Simulation summary

| crystal | symmetry | case | functional | theoretical minimum direct band gap [eV] | observed |
|---|---|---|---|---|---|
| HgPb2S4Zn | P3m1 | - | r²SCAN | 1.136 | - |
| distrontium stannate | Cmce | at 10 GPa | AM05 | 3.738 | Sr2SnO4 (Cmce) at ambient pressure: optical gap 4.6 eV (roughly, at an unstated temperature, by optical absorption) |
| enargite-type copper(I) tetrathiophosphate | - | (001) plane strained biaxially by +0.8% | B3PW91 | 2.639 | - |
| Mg2O8P2Sr | R-3 | cell parameters taken from BaMg2P2O8 | HSE | 7.045 | - |
| HfSSe3Sn | P3m1 | at 4 GPa | CAM-B3LYP | 4.659 | - |
| BeS | P42/mnm | +0.5% uniaxial strain along [001] | GGA-PBEsol | 3.732 | - |
| AcLuNa2Se4 | P2/m | - | HSE | 2.933 | - |
| InRb2S4Sc | P-3m1 | - | HSE | 3.199 | - |
| zinc-blende CdSe | F-43m | -1% uniaxial strain along [110] | HSE | 1.478 | unstrained CdSe (zincblende, F-43m): band gap 1.7 eV (300 K) |
| MoS3SeW | P3m1 | uniaxially strained by +2.4% along [0001] | r2SCAN+D3(BJ) | 1.142 | - |
| cristobalite-type NOP | I212121 | - | HSE | 7.224 | - |
| CsZnAs | P63/mmc | - | HSE | 1.131 | - |
| Ag3AuSe2 | R32 | cell parameters taken from Ag3AuS2 | HSE | 2.138 | unstrained Ag3AuSe2 (I4132): band gap 0.9 eV (powder, diffuse reflectance) |
| Ba3P2Se8 | R-3m | - | MN12-SX | 1.675 | - |
| RuTeTi | F-43m | cell parameters taken from TiFeTe | B3LYP | 2.954 | - |
| B2CdO6Pb | R-3 | (10-10) plane strained biaxially by +1.2% | M06-SX | 3.812 | - |